Compound & Space group & System & Method & Remark & Theoretical band gap [eV] & experimental value \\
\hline
Ge$_{2}$Si$_{7}$Sn$_{3}$ & P3m1, #156 & +2% biaxial (11$\bar{2}$0) strain at constant perpendicular cell length & HSE06 & - & 0.50 & - \\
GaMnRh & Pnma, #62 & - & HSE06 & not the ground state & 0.00 & - \\
Ir$_{2}$SSeSn$_{2}$ & Pc, #7 & +2.4% equibiaxial strain in (010) & HSE06 & - & 0.96 & - \\
MoCr4Mg & F-43m & - & HSE06 & - & 0.00 & - \\
Co$_{2}$FePb & Fm$\bar{3}$m, #225 & cell parameters taken from FeCo$_{2}$Ga & HISS & - & 0.00 & - \\
Ir$_{2}$MgTa & Fm$\bar{3}$m, #225 & - & MN12-SX & - & 0.00 & - \\
Ba3BiAs4 & Immm & +2.25% uniaxial strain along [001] & HSE06 & - & 0.00 & - \\
CrF$_{6}$Ge$_{2}$ & P$\bar{1}$, #2 & - & GW (G₀W₀@HSE06) & - & 4.95 & - \\
CrIr & P4/mmm, #123 & - & HSE06 & - & 0.00 & - \\
Al$_{2}$Mg$_{3}$O$_{6}$ & R3m, #160 & - & vdW-DF3-opt2 & - & 3.75 & - \\
Cs2HfClBr5 & I4mm & - & HSE06 & - & 4.49 & - \\
AuC$_{2}$Na & P4/mmm, #123 & - & r2SCAN & - & 1.30 & - \\
ordered In$_{0.4}$Al$_{0.6}$N & C2/m, #12 & +2% biaxial (001) strain at constant perpendicular cell length & GW (G₀W₀@r2SCAN) & - & 2.97 & - \\
BiIn & P4/nmm, #129 & +2.4% biaxial (110) strain at constant perpendicular cell length & HSE06 & - & 0.00 & - \\
Co$_{4}$Ga$_{3}$Mn & Pmmm, #47 & +1.6% equibiaxial strain in (100) & N12 & - & 0.00 & - \\
monoclinic Ba$_{2}$BiO$_{6}$Ta & - & +3% equibiaxial strain in (010) & HSE06 & - & 3.45 & Ba2BiO6Ta (R-3): band gap = 3.2 eV (film, 40 nm, optical absorption) \\